DFT results

Calculations on Na$_{3}$CoF$_{6}$ (space group #14) with r2SCAN yield a calculated min. direct gap of 2.64 eV.
Calculations on Li2EuSiS4 (space group I-42m) with r2SCAN yield a calculated min. direct gap of 0.79 eV.
With r2SCAN+U, we obtain for Fe$_{3}$SbO$_{6}$ (space group #1) a calculated min. direct gap of 1.71 eV.
Calculations on Pt2K3RbC4 (space group P-3m1, No. 164) with HSE06 yield a calculated min. direct gap of 1.60 eV.
Calculations on Cs3Bi2F9 (space group R-3m) with HSE06 yield a calculated min. direct gap of 4.15 eV.
With HSE06, we obtain for Cs$_{2}$PtH$_{2}$ (space group #139) a calculated min. direct gap of 2.38 eV.
With r2SCAN, we obtain for MnS$_{2}$ (space group #166) a calculated min. direct gap of 0.87 eV.
With HSE06, we obtain for NaScI$_{4}$ (space group #63) a calculated min. direct gap of 3.87 eV.
With r2SCAN+D4, we obtain for Si2H3IF4 (space group R3m) a calculated min. direct gap of 4.90 eV.
With r2SCAN, we obtain for Na$_{2}$LiYF$_{6}$ (space group #14) a calculated min. direct gap of 7.90 eV.
Calculations on AgBiSn$_{2}$Se$_{4}$ (space group #8) with HSEsol yield a calculated min. direct gap of 0.49 eV, a D$_{calc}$ of 7.09 g/cm3 and an energy above the lowest-energy combination of other phases of 28 meV per atom.
With HSE06, we obtain for Ho$_{4}$MgS$_{7}$ (space group #8) (remark: 4f levels left out) a calculated min. direct gap of 2.23 eV.
With r2SCAN+rVV10, we obtain for Rb$_{2}$ReI$_{2}$Br$_{4}$ (space group #87) a calculated min. direct gap of 1.84 eV.
Calculations on La$_{2}$O$_{2}$Te (space group #139) with r2SCAN yield a calculated min. direct gap of 2.58 eV.
With HSE06, we obtain for Mg(N$_{3}$)$_{2}$ (space group #40) a calculated min. direct gap of 5.86 eV.
Calculations on Cr2VO5 (space group Cc) with r2SCAN+U yield a calculated min. direct gap of 0.79 eV.
Calculations on FeCrVO$_{7}$ (space group #12) with r2SCAN+U yield a calculated min. direct gap of 2.53 eV.
With r2SCAN, we obtain for KCuFe$_{2}$O$_{4}$ (space group #4) a calculated min. direct gap of 1.82 eV.
Calculations on PbBrCl (space group #62) with r2SCAN+rVV10 yield a calculated min. direct gap of 4.03 eV.
Calculations on KSr$_{3}$GeCl$_{3}$ (space group #107) with HSEsol yield a calculated min. direct gap of 0.88 eV, a D$_{calc}$ of 3.28 g/cm3 and an energy above the lowest-energy combination of other phases of 74 meV per atom.
With HSE06, we obtain for Zn4SeS3 (space group P-43m) a calculated min. direct gap of 3.08 eV.
With HSE06, we obtain for RbNaV$_{2}$O$_{6}$ (space group #15) a calculated min. direct gap of 4.87 eV.
Calculations on Cu$_{2}$ZnGeSe$_{4}$ (space group #82) with HSE06 yield a calculated min. direct gap of 1.16 eV and a D$_{calc}$ of 5.45 g/cm3. As measured, it has a band gap of 1.38 eV (powder, diffuse reflectance). As measured, Cu2ZnGeSe4 (tetragonal) has a density of 5.52 g/cm³ (calculated from X-ray cell).
With r2SCAN+U, we obtain for Zn$_{4}$FeGaO$_{7}$ (space group #156) a calculated min. direct gap of 1.69 eV.
With r2SCAN+U, we obtain for FeB$_{2}$O$_{4}$ (space group #20) a calculated min. direct gap of 3.65 eV.
With r2SCAN+U, we obtain for Fe$_{2}$P$_{2}$O$_{7}$ (space group #15) a calculated min. direct gap of 3.23 eV.
Calculations on MgSb$_{2}$Br$_{2}$ (space group #166) with HSE06 yield a calculated min. direct gap of 2.01 eV.
With HSE06, we obtain for RhNbO$_{4}$ (space group #35) a calculated min. direct gap of 2.08 eV.
Calculations on LiClO$_{4}$ (space group #121) with r2SCAN+rVV10 yield a calculated min. direct gap of 7.59 eV.
With HSE06, we obtain for Th$_{3}$Ni$_{3}$Bi$_{4}$ (space group #220) a calculated min. direct gap of 1.18 eV.
Calculations on orthorhombic LaScO3 (space group Pnma) with HSE06 yield a calculated min. direct gap of 5.85 eV. In experiments on it, the band gap is 6.0 eV (onset of optical conductivity).
Calculations on CoMnPN$_{3}$ (space group #8) with HSE06 yield a calculated min. direct gap of 2.98 eV.